DFT results

- GdPd<sub>2</sub>Cd (space group Fm-3m): DFT (r2SCAN) largest site-resolved magnetic moment 7.06 μ_B, magnetisation μ<sub>0M</sub> 0.00 T, unsigned degree of spin polarisation at E<sub>F</sub> 0.0 %, ferromagnetic stabilization energy relative to the lowest competing magnetic order -6 meV per magnetic atom
- Cs<sub>2</sub>NaMnBr<sub>6</sub> (space group I4/mmm): r2SCAN+U+rVV10 theoretical electronic band gap 0.00 eV
- Li<sub>5</sub>Nb<sub>3</sub>O<sub>6</sub>F<sub>2</sub> (space group Cm), non-spin-polarized: DFT (r2SCAN) atomic volume 10.5 Å^3/atom
- KCuTi2Se4 (space group R-3m): DFT (r2SCAN) heat of formation -1.12 eV/atom
- KCuFeS<sub>2</sub> (space group I-4m2): DFT (r2SCAN) crystal density 3.73 g/cc, E<sub>hull</sub> (compound itself excluded from the hull) 49 meV per atom, atomization energy per atom 3.85 eV/atom
- Cs<sub>2</sub>RbAs<sub>7</sub> (space group P1): hybrid DFT (HSE06) theoretical electronic band gap 1.80 eV
- PdPtS<sub>2</sub> (space group Pmmm): HSE06 with spin-orbit coupling minimum direct gap minus fundamental gap from HSE06 with spin-orbit coupling 0.12 eV, E<sub>g</sub>(HSE06) − E<sub>g</sub>(HSE06+SOC) 0.03 eV
- Li<sub>2</sub>CdCl<sub>4</sub> (space group C2): r2SCAN+rVV10 crystal density 2.93 g/cc, E<sub>hull</sub> (compound itself excluded from the hull) 33 meV per atom, atomization energy per atom 3.20 eV/atom
- Mn<sub>4</sub>NBr<sub>5</sub> (space group I4<sub>1</sub>/a): r2SCAN+U+rVV10 heat of formation -0.95 eV/atom
- NaAuCl<sub>2</sub> (space group C2/m): r2SCAN+rVV10 heat of formation -1.17 eV/atom
- Ni(OH)3 (space group P1): r2SCAN+U+rVV10 magnetic moment per atom 0.14 μB/atom
- Na<sub>2</sub>LiAlP<sub>2</sub> (space group P-4m2): DFT (r2SCAN) magnetic moment per atom 0.00 μB/atom
- BaTeO<sub>2</sub>F<sub>2</sub> (space group P3<sub>1</sub>21): DFT (PBE) theoretical electronic band gap 3.90 eV
- KOs(PO<sub>4</sub>)<sub>2</sub> (space group C2/m): hybrid DFT (HSE06) atomic volume 14.5 Å^3/atom
- LiIn<sub>2</sub>SbO<sub>6</sub> (space group Pmn2<sub>1</sub>): DFT (r2SCAN) bulk modulus 146 GPa
- U (space group Cmcm): DFT (r2SCAN) magnetic moment per atom 0.00 μB/atom
- CN<sub>2</sub>S<sub>2</sub>Cl (space group P2<sub>1</sub>/c): r2SCAN+D4 atomic volume 18.4 Å^3/atom [measured: volume = 18.85 Å³/atom (180 K, diffraction)]
- Na<sub>2</sub>SiN<sub>2</sub> (space group P4<sub>2</sub>/mcm): hybrid DFT (HSE06) atomic volume 12.7 Å^3/atom
- Mn<sub>2</sub>TiVO<sub>6</sub> (space group Pc): DFT (r2SCAN) (remark: the magnetic order is undecided) largest site-resolved magnetic moment 4.06 μ_B, magnetisation μ<sub>0M</sub> 0.12 T, ferromagnetic stabilization energy relative to the lowest competing magnetic order -14.2 meV per magnetic atom
- LuTaO4 (space group P21): DFT (PBE) heat of formation -3.15 eV/atom
- Ba<sub>4</sub>PdF<sub>10</sub> (space group I4/m), non-spin-polarized: hybrid DFT (HSE06) heat of formation -3.46 eV/atom
- LuAgOTe (space group P4/nmm): r2SCAN+rVV10 heat of formation -1.98 eV/atom
- V2O5 (space group P-3m1): DFT (r2SCAN) crystal density 2.25 g/cc, E<sub>hull</sub> (compound itself excluded from the hull) 59 meV per atom, atomization energy per atom 5.78 eV/atom [measured: V2O5 (Pmmn): cohesive energy = 5.6292 eV per atom (0 K); V2O5 (shcherbinaite, Pmmn): density = 3.36 g/cm³ (synthetic)]
- LaSbAs (space group C2/m): r2SCAN+rVV10 atomic volume 27.6 Å^3/atom